MACE-MPA-0 (machine-learned potential) predicts that L11 PtCu has an E_f of -0.17 eV/atom.

DFT (PBEsol) gives Mg3InC in Pm-3m a density of 3.748 g cm⁻³, a ⟨dNN⟩ of 2.413 Å, an a-axis lattice constant of 4.456 Å and a ⟨d⟩ from the Mg site to its 2 NNs of 2.228 Å.

DFT (PBEsol) gives InBP2 in R3m a mean atomic volume of 17.9 Å³/atom.

DFT-LDA gives Ti2MoCN2 in I4/mmm an E_f of -1.40 eV/atom.

PET-OMAD-S (machine-learned potential) predicts that B2 ScAg in Pm-3m (remark: without LO-TO splitting) has a highest optical phonon frequency at Γ of 171 cm⁻¹.

Measurements on unstrained SiC (β (cubic), F-43m) find a bulk modulus of 224 GPa. DFT (PBEsol) gives 2H-silicon carbide (under biaxial strain of +1.6% in the (11-20) plane) a B0 of 200 GPa.

DFT (PBEsol) predicts that TaWVRu in F-43m has a θD from elastic constants of 373.1 K.

LDA+SOC gives ordered Ga0.5Al0.5P in P-4m2 (under biaxial strain of -2% in the (001) plane) a conduction-band effective mass of 0.44 m₀.

WC predicts that LiYTe2 in R-3m has a calculated smallest direct gap of 1.970 eV.

DFT (PBEsol) predicts that antifluorite lithium telluride has a B0 of 27 GPa.

PET-OMat-S (machine-learned potential) predicts that AuAl3 in P63/mmc has an E_f of -0.03 eV/atom.

DFT (PBEsol) predicts that alpha-alane ((10-10) plane strained biaxially by +2%, remaining dimensions unchanged) has a strain energy per atom of 1.310 meV/atom and a mean biaxial stress (tension positive) of 2.413 GPa.

DFT-LDA predicts that rutile GeO2 in P42/mnm (+4.5% biaxial strain in the (100) plane, other dimensions held) has a strain energy per atom of 60.68 meV/atom and a mean biaxial stress (tension positive) of 20.73 GPa.

Experiment gives YAu (Pm-3m) a volume of 22.54 Å³/atom (diffraction). MACE-MPA-0 (machine-learned potential) predicts that B2 YAu in Pm-3m has a mean atomic volume of 23.5 Å³/atom.

DFT (PBEsol) predicts that Be in P63/mmc (+1.2% uniaxial strain along [0001]) has a mean strain normal to the load axis of 0.004 %.

Measurements on Zn (P63/mmc) at ambient pressure find a plasma energy of 10 eV. r2SCAN meta-GGA predicts that hcp zinc in P63/mmc (at p = 20 GPa) has an electronic DOS in a window of about ±0.2 eV centered on the Fermi energy of 0.165 states/eV per atom, a mean Fermi velocity ⟨vF⟩ of 11.96 10⁵ m/s, a direction-averaged Drude plasma frequency of 7.954 eV, a bare in-plane plasma frequency ωp,ab of 7.181 eV, a free-carrier plasma energy in the c direction of 9.309 eV and a ρ × λ (directional average) of 11.29 10⁻¹⁶ Ω m².